DFT results

[DFT (PBEsol)] TaNbMoMn (Imm2): mean atomic volume = 15 Å³/atom
[rev-vdW-DF2] trigonal S1 Se3 Sn1 Ta1 (P3m1) (remark: without LO-TO splitting): highest optical phonon frequency at Γ = 310 cm⁻¹
[DFT (PBEsol)] hexagonal Ag3 Al2 Sr1 (P6/mmm): mean atomic volume = 20 Å³/atom
[DFT (PBEsol)] rhombohedral Ir1 Li1 Se2 (R-3m), on the lattice of LiIrS2 (remark: doubtful: two programs disagree under PBEsol): static relative permittivity = 22
[PET-OMat-S (machine-learned potential)] tetragonal Fe1 Hf1 Ni1 Si2 (I-4m2), -1.6% uniaxial strain along [001] (remark: without LO-TO splitting): highest optical phonon frequency at Γ = 522 cm⁻¹
[HSE06 hybrid DFT] TaSi5C4Ge2 (P3m1): mean atomic volume = 14 Å³/atom
[HSE06 hybrid DFT] orthorhombic disilver sulfide (Cmcm) (remark: doubtful: it relaxed to a cell whose proportions differ from the given one's by over 8%): mean atomic volume = 22 Å³/atom [experiment: Ag2S (P21/c): volume 17.97 Å³/atom (diffraction)]
[HSEsol] cubic ruthenium ditelluride, at 3 GPa: computed band gap Eg = 0.6 eV [experiment: RuTe2 (Pa-3) at ambient pressure: band gap 0.39 eV (single crystal, optical absorption)]
[r2SCAN meta-GGA] orthorhombic Al4 Ni1 Rh1 Ru2 (Pmm2): heat of formation = -0.9 eV atom⁻¹
[DFT (PBEsol)] LiNbO3-type ZnTiO3 (R3c), -3% uniaxial strain along [0001]: mean atomic volume = 10 Å³/atom
[r2SCAN meta-GGA] trigonal Al1 As3 Ga7 N5 (P3m1): bulk modulus K = 121 GPa
[DFT (PBEsol)] RbScTe2 (R-3m): me* = 0.56 m₀
[PET-MAD-S 1.6 (machine-learned potential)] monoclinic Ge1 Si1 Sn1 Sr2 (Pm): min. optical phonon freq. at Γ (imag. as negative) = 51.42 cm⁻¹
[r2SCAN meta-GGA] BaSrSbF (P4/nmm) (remark: without LO-TO splitting): highest optical phonon frequency at Γ = 213 cm⁻¹
[DFT (PBEsol)] orthorhombic Ge1 Hf1 O8 Pb2 (Immm): heat of formation = -1.7 eV atom⁻¹
[HSEsol] hexagonal Ag2 Ba1 Sn3 (P6/mmm): min. optical phonon freq. at Γ (imag. as negative) = 45.27 cm⁻¹
[r²SCAN+SOC] tetragonal Al4 Au1 Rh3 (P4/mmm): near-Fermi-level density of states (DOS, window half-width ≈ 0.2 eV) = 0.244 states/eV per atom
[r²SCAN-L] tetragonal Ag1 As1 Cu1 O4 (I-4): total magnetic moment per atom = 0.1 μB/atom
[PET-OMat-S+D3(BJ) (machine-learned potential)] orthorhombic Cu2 Mn1 S2 Se2 Ti1 (Fmm2) (remark: not the ground state; without LO-TO splitting): highest optical phonon frequency at Γ = 403 cm⁻¹
[r2SCAN meta-GGA] trigonal Cd1 Mg1 S1 Se1 (P3m1), +1% biaxial strain in the (0001) plane: computed minimum vertical band gap = 1.792 eV
[HISS+SOC] In7Al (P-6m2): near-Fermi-level density of states (DOS, window half-width ≈ 0.2 eV) = 0.376 states/eV per atom
[DFT (PBEsol)] triclinic Be1 Cd1 Ge1 O1 S3 (P1): bulk modulus K = 60 GPa
[DFT (PBEsol)] CuZr2 (C2/m), at 2.5 GPa: mean atomic volume = 18 Å³/atom [experiment: CuZr2 (I4/mmm) at ambient pressure: volume 19.33 Å³/atom (diffraction)]
[DFT (PBEsol)] rhombohedral Ba1 Ga1 Hg1 Pd1 (R3m): near-Fermi-level density of states (DOS, window half-width ≈ 0.2 eV) = 0.553 states/eV per atom, ⟨vF⟩ = 5.294 10⁵ m/s